When Cs2LiAlCl6 (space group P-3m1) is calculated with r2SCAN+rVV10, the volume is 26 Å³/atom.
We ran r2SCAN+rVV10 on rhombohedral Ge2TeSe (space group R3m, no. 160) and found that its mass density is 5.84 g/cm3 and its E_coh per atom is 3.43 eV atom⁻¹.
When rock-salt CdS (space group Fm-3m, no. 225) is calculated with HSE06 hybrid DFT, the computed Eg is 1.2 eV. When CdS (phase not stated) is measured, the band gap is 2.4 eV (direct, bulk).
When tetragonal RbAgClF2 (space group I4/mcm, no. 140) is calculated with r2SCAN+rVV10, the mass density is 4.50 g/cm3, the decomposition energy (negative if stable) is 57 meV per atom, the E_coh per atom is 3.21 eV atom⁻¹ and the DOS(EF) is 0.19 per eV per atom.
We ran r2SCAN+rVV10 on orthorhombic Cs2ZrO3 (space group Cmcm, no. 63) (remark: without LO-TO splitting) and found that its maximum zone-center phonon frequency (no LO-TO splitting) is 708 cm⁻¹.
We ran DFT (PBEsol) on hexagonal Pa2NiSi3 (space group P-6m2, no. 187) and found that its ρ_max/ρ_min over crystal directions is 3.13, its phonon-limited electrical resistivity at 300 K in the lowest-resistivity direction is 15.82 μΩ cm and its 300 K nanowire resistivity for a square cross section 8 nm on a side is 27.2 μΩ cm.
When shandite Rh3Sn2S2 is calculated with r2SCAN meta-GGA (remark: the magnetic order is undecided), the net magnetic moment μ is 0.1 Bohr magnetons per atom.
We ran HSE06 hybrid DFT on monoclinic RhTeCl (space group C2/m, no. 12) and found that its computed direct band gap is 1.68 eV. As measured, it has a band gap of 0.7 eV (295 K, transmission EELS excitation onset).
We ran r2SCAN+rVV10 on Sr(SCN)2 (space group C2/m) and found that its volume is 19 Å³/atom. In experiments on Sr(SCN)2 (C2/c), the volume is 19.12 Å³/atom (diffraction).
When Ba2TiPoO6 (space group R-3) is calculated with a calculation of effective masses (r2SCAN on HSE06's structure, without spin-orbit coupling), the averaged hole mass from the r2SCAN meta-GGA is 0.42 m_e, the electron effective mass for density of states calculations is 4.24 m_e, the m*e along the lightest axis is 1.92 m_e, the effective electron mass mn* in the direction of largest mass is 1.96 m_e, the energy separation to the next conduction band at the CBM is 0.10 eV and the hole DOS mass is 1.02 m_e.
We ran DFT (PBEsol) on cubic Lu4NiGa12 (space group Im-3m, no. 229) and found that its average linear CTE at 300 K from full quasi-harmonic PBEsol calculations is 17.4 10⁻⁶/K and its PBEsol percentage of the other modes' thermal expansion cancelled at 300 K by phonons that stiffen on expansion is 0.0 %.
We ran at 0 K, r2SCAN on rhombohedral TlClO3 (space group R3m, no. 160) and found that its largest component of the clamped Pockels tensor is 10.29 pm/V, its maximum clamped electro-optic figure of merit n³r is 59.9 pm/V and its maximum clamped EO figure of merit n³r/εr (εr in the field direction) is 3.70 pm/V.